Calculated properties

Calculations on Co$_{3}$P$_{4}$ (P2$_{1}$/m, No. 11) (no spin) with r²SCAN+rVV10 yield a D$_{calc}$ of 5.66 g/cm^3, an atomisation energy per atom of 4.56 eV atom⁻¹ and a DOS at E$_{F}$ of 0.468 per eV per atom.
With r²SCAN+U, we obtain for scheelite holmium chromate a mean atomic volume of 11.5 Å³ per atom. As measured, it has a volume of 11.74 Å³/atom (diffraction).